First-principles data

According to HSE06, K2PtTeSe (Imm2) has a calculated least direct gap of 2.38 eV, a calculated band gap with spin-orbit coupling of 1.74 eV and a calculated least direct gap with spin-orbit coupling of 2.20 eV.

At the HSE06 level, Cs3Bi(AsO4)2 (P-3m1) shows a calculated least direct gap of 4.55 eV, a calculated band gap with spin-orbit coupling of 3.56 eV and a calculated least direct gap with spin-orbit coupling of 4.07 eV.

According to GW (G0W0 from r²SCAN), cesium hexachlorozirconate (Fm-3m) has a calculated least direct gap of 6.52 eV, a quasiparticle weight at valence top of 0.78, a quasiparticle weight at conduction bottom of 0.80, a calculated band gap with spin-orbit coupling of 6.48 eV and a calculated least direct gap with spin-orbit coupling of 6.48 eV. In experiments on Cs2ZrCl6 (Fm-3m), the optical gap is 4.77 eV (nanostructure, UV-visible absorption onset).

At the HSE06 level, delafossite CuInO2 (R-3m) shows a calculated least direct gap of 2.64 eV and a calculated band gap with spin-orbit coupling of 1.68 eV.

According to HSE06, RbK2NaI4 (P2/m) has a calculated least direct gap of 4.76 eV, a calculated band gap with spin-orbit coupling of 4.41 eV and a calculated least direct gap with spin-orbit coupling of 4.41 eV.

At the HSE06 level, C8H6Br2Cl2CuN4 (P21/c) shows a calculated least direct gap of 2.69 eV.

At the HSE06 level, GdSb2O4Cl (P4/mmm) shows a calculated least direct gap of 2.47 eV and a calculated band gap with spin-orbit coupling of 1.63 eV.

According to HSE06, rubidium cadmium tribromide (Pnma) has a calculated least direct gap of 4.21 eV and a calculated band gap with spin-orbit coupling of 4.02 eV.

At the HSE06 level, CdReO4Br (C2/m) shows a calculated least direct gap of 3.68 eV, a calculated band gap with spin-orbit coupling of 3.59 eV and a calculated least direct gap with spin-orbit coupling of 3.63 eV.

At the HSE06 level, TlCaPuBr6 (P-31c) shows a calculated least direct gap of 3.37 eV.

At the HSE06 level, Na2Ni(CN)4·3H2O (P-1) shows a calculated least direct gap of 3.97 eV and a calculated band gap with spin-orbit coupling of 3.96 eV.

At the r²SCAN+rVV10 level, CuC6O4N8H4 (P-1) shows a calculated least direct gap of 1.74 eV.

According to r²SCAN, Cu6TeSe2 (C2/c) has a calculated least direct gap of 0.47 eV and a calculated band gap with spin-orbit coupling of 0.12 eV.

According to HSE06, C18H19NO2 (P-1) has a calculated least direct gap of 4.17 eV and a calculated band gap with spin-orbit coupling of 4.17 eV.

According to HSE06, CsGdTe2 (R-3m) has a calculated least direct gap of 2.04 eV and a calculated band gap with spin-orbit coupling of 1.66 eV.

At the HSE06 level, Ba2UCd2As4 (C2/m) shows a calculated least direct gap of 0.75 eV.

At the r²SCAN+U level, Cu2MgF6 (Pnnm) shows a calculated least direct gap of 3.05 eV.

According to r²SCAN+U, Ba2CoTaO6 (I4/mmm) has a calculated least direct gap of 1.52 eV and a calculated band gap with spin-orbit coupling of 1.44 eV.

According to HSE06, Cs2SrPbBr6 (P4/mmm) has a calculated least direct gap of 2.87 eV, a calculated band gap with spin-orbit coupling of 1.87 eV and a calculated least direct gap with spin-orbit coupling of 1.87 eV.

At the HSE06 level, Rb2MgPu3O12 (R-3m) shows a calculated least direct gap of 2.69 eV.

At the HSE06 level, Ag2Mn3(P2O7)2 (P-1) shows a calculated least direct gap of 3.49 eV.

According to HSE06, Ag(PF6)2 (P-1) has a calculated least direct gap of 3.00 eV.

According to GW (G0W0 from r²SCAN), Rb3(B12H12)I (R-3m) has a calculated least direct gap of 7.41 eV, a quasiparticle weight at valence top of 0.82, a quasiparticle weight at conduction bottom of 0.86, a calculated band gap with spin-orbit coupling of 7.13 eV and a calculated least direct gap with spin-orbit coupling of 7.17 eV.

At the HSE06 level, Rb3Ce2CdS6 (C2/m) shows a calculated least direct gap of 0.32 eV.